Simulation summary

crystal & symmetry & theory & atomic volume [A^3/atom] & experiment \\
\hline
Ba2F6OTi & Cc & DFT (r2SCAN) & 15.4 & volume 15.49 Å³/atom (diffraction) \\
LiSe4Zn3 & I-42m & r2SCAN+rVV10 & 22.3 & - \\
cubic diamond (C) & - & r2SCAN+rVV10 & 5.6 & volume 5.67 Å³/atom (293 K, diffraction) \\
Ni2OTi4 & Fd-3m & DFT (r2SCAN) & 12.8 & volume 12.98 Å³/atom (diffraction) \\
N2SSc3 & P-3m1 & DFT (r2SCAN) & 13.3 & - \\
Nb3O24Sc11 & P1 & r2SCAN+rVV10 & 11.3 & - \\
Hf2Mn3Nb & Amm2 & DFT (r2SCAN) & 16.9 & - \\
tetragonal spinel CoMn2O4 & - & DFT (r2SCAN) & 10.7 & - \\